ordered Si0.5Ge0.25Sn0.25 [#8] (-1.5% [010] uniaxial strain) was studied in PET-OMAD-S (machine-learned potential) (remark: without LO-TO splitting), where its highest Γ-point phonon frequency equals 433 cm-1.

Within r2SCAN meta-GGA, Ta2WSiC4 [#156] (remark: without LO-TO splitting) is found to have a highest Γ-point phonon frequency of 734 cm-1.

LiTi2As3 [#115] was studied in HSE06 hybrid DFT (remark: without LO-TO splitting), where its highest Γ-point phonon frequency equals 433 cm-1.

InCu2Bi [Pm] (at 8 GPa) was studied in PET-OMat-S (machine-learned potential) (remark: without LO-TO splitting), where its highest Γ-point phonon frequency equals 217 cm-1.

Within DFT-LDA, In3PSb2 [#44] (remark: without LO-TO splitting) is found to have a highest Γ-point phonon frequency of 311 cm-1.

Within r2SCAN meta-GGA, Pb5S2Se2Te [#160] (+2% [0001] uniaxial strain) (remark: without LO-TO splitting) is found to have a highest Γ-point phonon frequency of 221 cm-1.

Within r²SCAN+D3(BJ), CaAl2Se4 [#82] (remark: without LO-TO splitting) is found to have a highest Γ-point phonon frequency of 394 cm-1.

Within MACE-MPA-0 (machine-learned potential), Sr2Bi2O7 [#74] (-0.5% isotropic strain within the (010) plane) (remark: without LO-TO splitting) is found to have a highest Γ-point phonon frequency of 643 cm-1.

Ta3Ge2Sn [#156] was studied in r2SCAN meta-GGA (remark: without LO-TO splitting), where its highest Γ-point phonon frequency equals 234 cm-1.

CsRbZnSe [#216] was studied in PET-OMat-S (machine-learned potential) (remark: without LO-TO splitting), where its highest Γ-point phonon frequency equals 79 cm-1.

Within SOGGA, ordered Sn0.5Si0.125Ge0.375 [#8] (+1% [001] uniaxial strain) (remark: without LO-TO splitting) is found to have a highest Γ-point phonon frequency of 355 cm-1.

Within DFT (PBEsol), InAl5As3Bi3 [#156] (remark: without LO-TO splitting) is found to have a highest Γ-point phonon frequency of 349 cm-1.

Within DFT (PBEsol), LaRh2B2C [#139] (remark: without LO-TO splitting) is found to have a highest Γ-point phonon frequency of 1225 cm-1.

1T-PtS2 [#164] was studied in DFT-LDA (remark: doubtful: it relaxed to a cell whose proportions differ from the given one's by over 8%; without LO-TO splitting), where its highest Γ-point phonon frequency equals 338 cm-1. Experiment gives PtS2 (P-3m1) a highest zone-centre phonon of 343 cm⁻¹ (film, Raman).

Within PET-OMat-S (machine-learned potential), ordered Zn0.5Cd0.5Se [#115] (remark: without LO-TO splitting) is found to have a highest Γ-point phonon frequency of 207 cm-1.

Within PET-MAD-S 1.6 (machine-learned potential), LaCuO2 [P63/mmc] (remark: without LO-TO splitting) is found to have a highest Γ-point phonon frequency of 704 cm-1. Experiment gives LaCuO2 (3-layer polytype, R-3m) a highest zone-centre phonon of 652 cm⁻¹ (powder, Raman).

1T-NbTe2 [#164] was studied in rVV10 (remark: without LO-TO splitting), where its highest Γ-point phonon frequency equals 244 cm-1. Experimentally, NbTe2 (monoclinic distorted 1T, C2/m) has a highest zone-centre phonon of 254.1 cm⁻¹ (Raman spectroscopy).

ScPtCu [#63] was studied in PET-OMat-S (machine-learned potential) (remark: without LO-TO splitting), where its highest Γ-point phonon frequency equals 255 cm-1.

Ti2PtAl3 [#156] was studied in DFT (PBEsol) (remark: without LO-TO splitting), where its highest Γ-point phonon frequency equals 356 cm-1.

LaHBr2 [#160] was studied in optB88-vdW (remark: without LO-TO splitting), where its highest Γ-point phonon frequency equals 1021 cm-1.

Within HSE06 hybrid DFT, ScCo2Sn [Fm-3m] (+3% biaxial strain in the (001) plane) (remark: doubtful; without LO-TO splitting) is found to have a highest Γ-point phonon frequency of 259 cm-1.

CsMg4PAs2 [#123] (+2% isotropic strain within the (100) plane) was studied in DFT (PBEsol) (remark: without LO-TO splitting), where its highest Γ-point phonon frequency equals 312 cm-1.

MoCoRh5Pb [#47] was studied in DFT (PBEsol) (remark: without LO-TO splitting), where its highest Γ-point phonon frequency equals 246 cm-1.

MoAs2 [C2/m] (+4.5% shear strain between [001] and [010]) was studied in PET-MAD-S 1.6 (machine-learned potential) (remark: without LO-TO splitting), where its highest Γ-point phonon frequency equals 275 cm-1.